Computed values

At the HISS+SOC level, Ga4NP2Sb (R3m) shows a theoretical band gap of 0.00 eV. According to HSE06 hybrid DFT, Cs4Rb2PAs (P-6m2) has a theoretical band gap of 0.48 eV. According to DD-RSH-CAM, CaMg5Se6 (C2/m) (at 8 GPa) has a theoretical band gap of 3.64 eV. At the DFT (PBEsol) level, Ru2CoAl3 (Cmmm) shows a theoretical band gap of 0.00 eV. According to HSE06 hybrid DFT, TiRh4Zn2Mg (P4/mmm) (on the lattice of TiRh4Zn2Al) has a theoretical band gap of 0.00 eV. According to HSE06 hybrid DFT, MgCd2ZnSe4 (P3m1) has a theoretical band gap of 1.91 eV. According to r2SCAN meta-GGA, Sr3V2O8 (R-3m) has a theoretical band gap of 4.10 eV. As measured, it has an optical gap of 3.75 eV (powder, diffuse reflectance edge). According to r2SCAN meta-GGA, K2LiInBr2Cl4 (P1) has a theoretical band gap of 3.81 eV.